Relaxed structures from a DFT study of ZnTe (F-43m) with I on 3.12% of the Te sites (5.6×10²⁰ cm⁻³); periodic array of neutral dopants, at the undoped r2SCAN+rVV10 lattice

They can include metastable forms, forms that only their symmetry keeps from distorting, and reference structures, such as a clean host or a free molecule. Many lattices were held, and may come from another functional.

A doped cell (1 I, 31 Te and 32 Zn atoms), relaxed in r2SCAN on the undoped crystal's lattice:
64
Lattice="12.1628 0 0 0 12.1628 0 0 0 12.1628" pbc="T T T"
Zn 0.001 0 0.02
Zn 3.046 3.044 0.019
Zn 9.114 3.051 0.009
Zn 0 6.093 0.009
Zn 6.089 6.089 -0.001
Zn 3.051 9.115 0.01
Zn 9.122 9.123 -0.001
Zn 6.093 12.161 0.009
Te 1.523 1.523 1.52
Te 7.603 1.524 1.519
Te 4.568 4.567 1.52
Te 10.643 4.567 1.517
Te 1.525 7.603 1.52
Te 7.605 7.605 1.52
Te 4.567 10.642 1.518
Te 10.642 10.641 1.522
Zn 3.044 0 3.02
Zn 0.001 3.045 3.02
Zn 6.092 3.05 3.03
Zn 3.05 6.092 3.03
Zn 9.124 6.088 3.038
Zn 0.001 9.116 3.029
Zn 6.087 9.123 3.038
Zn 9.115 12.161 3.027
Te 4.577 1.504 4.546
Te 10.63 1.541 4.546
Te 1.505 4.577 4.546
Te 1.542 10.631 4.547
Te 7.602 4.567 4.557
Te 4.567 7.601 4.557
Te 10.644 7.607 4.556
Te 7.607 10.643 4.556
Zn 3.164 3.163 5.959
Zn 12.041 12.04 5.957
Zn 6.103 0.002 6.078
Zn 9.104 3.045 6.079
Zn 0.001 6.103 6.078
Zn 6.092 6.092 6.075
Zn 3.045 9.103 6.079
Zn 9.115 9.115 6.072
I 1.521 1.521 7.601
Te 7.603 1.523 7.601
Te 4.577 4.576 7.619
Te 10.631 4.576 7.582
Te 1.522 7.602 7.601
Te 7.604 7.604 7.598
Te 4.577 10.631 7.582
Te 10.629 10.63 7.62
Zn 9.103 0.002 9.124
Zn 6.103 3.045 9.123
Zn 3.045 6.103 9.123
Zn 9.116 6.095 9.124
Zn 0 9.102 9.123
Zn 6.094 9.114 9.124
Zn 12.04 3.163 9.244
Zn 3.163 12.041 9.244
Te 7.607 4.567 10.643
Te 4.567 7.607 10.643
Te 10.642 7.6 10.645
Te 7.6 10.641 10.644
Te 4.576 1.54 10.654
Te 10.629 1.504 10.658
Te 1.541 4.575 10.655
Te 1.503 10.629 10.656
